First-principles data

At the DFT-HSE06 level, La3MnGaSe7 (P63) shows a theoretical E_gap of 2.63 eV.
According to DFT-HSE06, CdAl4P4Se (R3m) has a theoretical E_gap of 2.26 eV.
According to DFT-HSE06, GaAlO3 (Pna21) has a theoretical E_gap of 5.48 eV. In experiments on GaAlO3 (alloy, R-3c), the band gap is 6.45 eV (film, XPS energy-loss onset).
At the DFT-HSE06 level, SbB3O6 (C2) shows a theoretical E_gap of 5.41 eV.
According to DFT-r2SCAN, LaPd2B2C (I4/mmm) has a theoretical E_gap of 0.00 eV. Experiment gives LaPd2B2C (I4/mmm) a band gap of 0 eV (LuNi2B2C type, a metal, no gap).
According to DFT-r2SCAN, Lu2Co2P2N (C2/m) has a theoretical E_gap of 0.00 eV.
At the DFT-HSE06 level, GeSb2S4 (R3m) shows a theoretical E_gap of 0.24 eV.
At the r²SCAN+rVV10 level, Ce3In (Pm-3m) shows a theoretical E_gap of 0.00 eV. Experiment gives it a band gap of 0 eV (Cu3Au type, a metal, no gap).
According to DFT-HSE06, inverse spinel NiFe2O4 (Imma) has a theoretical E_gap of 2.59 eV.
At the r²SCANh level, Zn32O15Se16S (I-4) shows a theoretical E_gap of 1.66 eV.
According to r²SCANh, wurtzite-stannite Cu2HgGeS4 has a theoretical E_gap of 1.04 eV. Experiment gives it a band gap of 1.6 eV (high-temperature orthorhombic).
At the DD-RSH-CAM with spin-orbit coupling level, MgCd3Se4 (P-43m) shows a theoretical E_gap of 2.50 eV.
At the GW (G0W0@r²SCAN) level, Sr2MgTeO6 (C2/m) (start: r²SCAN) shows a theoretical E_gap of 5.60 eV.
According to DFT-HSE06, AlGeTe (R-3m) has a theoretical E_gap of 1.31 eV.
According to DFT-HSE06, CsSr2Nb3O10 (P4/mmm) has a theoretical E_gap of 2.89 eV.
According to DFT-HSE06, Sc6SeO12 (R-3) has a theoretical E_gap of 4.55 eV.
At the DFT-HSE06 level, Ba2SiS4 (Pnma) shows a theoretical E_gap of 4.10 eV.
According to an optimally tuned hybrid with spin-orbit coupling, Ag2ZnSiTe4 (I-4) has a theoretical E_gap of 1.60 eV.
At the DFT-HSE06 level, Rb5NdO4 (Pmmn) (remark: 4f levels left out) shows a theoretical E_gap of 2.92 eV.
At the DFT-PBEsol level, Sc2Rh6P (Fm-3m) shows a theoretical E_gap of 0.00 eV.
According to an optimally tuned hybrid with spin-orbit coupling, Rb2SiTe5 (I4/mcm) has a theoretical E_gap of 1.14 eV.
According to DFT-HSE06, SrZrSi2O7 (P21/c) has a theoretical E_gap of 6.76 eV.
According to DFT-r2SCAN, alpha-potassium erbium tungstate (remark: 4f levels left out) has a theoretical E_gap of 4.06 eV.
At the DFT-r2SCAN level, Zn5Se4S (I-4) shows a theoretical E_gap of 2.00 eV. Measurements on ZnS0.2Se0.8 (P63mc) find a band gap of 2.84 eV (nanostructure, UV-vis absorption edge).